{"compound": "HgMoO4", "space_group": "C2/c", "method": "DD-r2SCANH with spin-orbit coupling", "calculated bandgap [eV]": 4.12}
{"compound": "GeSnTe2", "space_group": "Pm", "system": "Co interstitial (Co_i)", "method": "the study of a defect (r2SCAN+rVV10, against HSE06's band edges)", "defect formation energy for a midgap Fermi level, minimized over the allowed atomic chemical potentials [eV]": 1.62, "interstitial formation energy at mid-gap (elemental reference) [eV]": 1.16}
{"compound": "O4PtV", "space_group": "I41md", "method": "r2SCAN", "net magnetization [μ_B/atom]": 0.00}
{"compound": "L21 Au2InSc", "method": "PBEsol", "volume [Å³/atom]": 18.7, "measured": "volume = 18.73 Å³/atom (diffraction)"}
{"compound": "Li3Al4O7(OH)", "space_group": "P1", "system": "no spin", "method": "r2SCAN", "volume [Å³/atom]": 10.5}
{"compound": "B20 NiSi", "method": "r2SCAN", "average energy of a set of vacancies [eV]": -0.36}
{"compound": "Ca18HgO27Sr8", "space_group": "R-3m", "method": "r2SCAN", "volume [Å³/atom]": 14.8}
{"compound": "As4GeTe7", "space_group": "P-3m1", "system": "(0001) face", "method": "r2SCAN+rVV10", "surface energy γ [J/m^2]": 0.18}
{"compound": "Al3Fe4Si", "space_group": "C2/m", "method": "r2SCAN", "shear modulus [GPa]": 114, "modulus of elasticity in tension [GPa]": 252}
{"compound": "La2N", "space_group": "R-3m", "system": "(10-17) face", "method": "PBEsol", "surface energy γ [J/m^2]": 0.73}
{"compound": "BiS6Y3", "space_group": "P21/m", "method": "r2SCAN+rVV10", "minimum energy separation to the next conduction band for states near the CBM [eV]": 0.43, "effective electron mass mn* in the direction of lowest mass [m0]": 0.50, "maximum directional electron effective mass [m0]": 1.79, "magnitude of the exchange splitting of the conduction band edge [eV]": 0.00, "splitting between the lowest and next conduction bands at the conduction band minimum [eV]": 0.65, "minimum energy spacing between the highest and second-highest valence bands near the band edge [eV]": 0.27}
{"compound": "Eu2O4V", "space_group": "I4/mmm", "method": "r2SCAN", "bulk modulus B [GPa]": 164}
{"compound": "CaRh2Si", "space_group": "Pnma", "method": "r2SCAN", "volume [Å³/atom]": 16.6}
{"compound": "C3Cr2Er2", "space_group": "C2/m", "system": "(001) face", "method": "learned potential, on a structure that it relaxed and DFT didn't", "ML-potential ΔE_ads(CO) on the ML-relaxed, not DFT-relaxed, structure [eV]": -2.05}
{"compound": "Sr2GaO3Br", "space_group": "P4/nmm", "method": "DD-r2SCANH with spin-orbit coupling", "calculated bandgap [eV]": 5.43}
{"compound": "CuHgTe2", "space_group": "I-42d", "system": "(110) face", "method": "r2SCAN", "surface energy γ [J/m^2]": 0.31}